Simulation summary

crystal	symmetry	system	functional	remark	highest optical phonon frequency at Γ [cm-1]	measured
pyrite-type CdS2	Pa-3	-	PET-MAD-S 1.6 (machine-learned potential)	without LO-TO splitting	484	-
RuCo3Si8	Cmmm	-	PBEsol	without LO-TO splitting	383	-
LiNbO3-type LiTaO$_3$	-	ε_[11$\bar{2}$0] = +0.75%, uniaxial	PET-MAD-S 1.6+D3(BJ) (machine-learned potential)	without LO-TO splitting	911	-
tetragonal PbTiO$_3$	P4mm, tetragonal	-	PBEsol+U	without LO-TO splitting	564	highest zone-centre phonon 626.8 cm⁻¹ (tetragonal perovskite, ceramic, 300 K, unpolarised Raman)
AgO$_4$I	I$\bar{4}$2m, tetragonal	biaxial ε$_∥$ = +2%, (001) plane	r2SCAN+rVV10	without LO-TO splitting	810	-
Zn$_4$S$_3$Te	Cm, monoclinic	-	Stillinger-Weber (force field)	without LO-TO splitting	442	-
TiSi	Cmmm, orthorhombic	ε_[001] = -0.8%, uniaxial	PET-MAD-S 1.6 (machine-learned potential)	without LO-TO splitting	370	-
HgZn4Se3Te2	R3m	-	Stillinger-Weber (force field)	without LO-TO splitting	322	-
HfNiSi	F$\bar{4}$3m, cubic	biaxial ε$_∥$ = +1.5%, (001) plane	PBEsol	without LO-TO splitting	317	-
MoSeTe	R3m, rhombohedral	-	PET-OMat-S+D3(BJ) (machine-learned potential)	without LO-TO splitting	322	-
β-Sn	I4$_1$/amd, tetragonal	ε_[110] = -1.6%, uniaxial	PBE	without LO-TO splitting	125	unstrained Sn (β-Sn, I41/amd): highest zone-centre phonon 132.5 cm⁻¹ (Γ5 mode, neutron scattering)
ZrMoSi$_2$	Pmmm, orthorhombic	-	PET-OMAD-S (machine-learned potential)	without LO-TO splitting	431	-